First-principles data

With PET-OMat-S (machine-learned potential), we obtain for tetragonal CeNi2Si2 (space group I4/mmm, #139) an atomic volume of 15.5 A^3/atom. In experiments on CeNi2Si2 (I4/mmm), the volume is 15.49 Å³/atom (diffraction).

With WC, we obtain for NiAs-type VS (space group P63/mmc) a density of states within about 0.4 eV of the Fermi energy of 0.799 states/eV per atom.

With DFT-HSE06, we obtain for the (010) face of monoclinic Pb4S3Se (space group P2_1/m, #11) (slab thickness = 8.4 Å) an electron affinity of 3.04 eV.

With DFT (LDA), we obtain for a thin (001)-oriented layer of BaRhIn2 (~8 Å thick) a work function φ of 3.86 eV.

Calculations on a thin (100)-oriented layer of FeRh2Ge (with a thickness of about 8 Å, orientation given in the ordered crystal's own axes) with PBEsol+DMFT yield a maximum long-time d-shell magnetic moment in the paramagnetic phase of 2.898 Bohr magnetons and a largest instantaneous d-shell moment m_inst of 3.012 Bohr magnetons.

With DFT-PBEsol, we obtain for trigonal Ca2PdPtO6 (space group P312, #149) a polycrystalline transverse sound velocity of 2.789 km s⁻¹ and an elastic-constant Debye temperature TD of 390.3 K.

With r2SCAN+rVV10, we obtain for Si substituting for Ge in Fe6BGe2 (space group P-62m) (1 in 6) (remark: doubtful: it includes the strain energy of another functional's geometry) a ΔE_sub of -0.68 eV.

Calculations on trigonal ScPbIO6 (space group P312, #149) with DFT-PBEsol yield an electron effective mass of 0.68 m₀.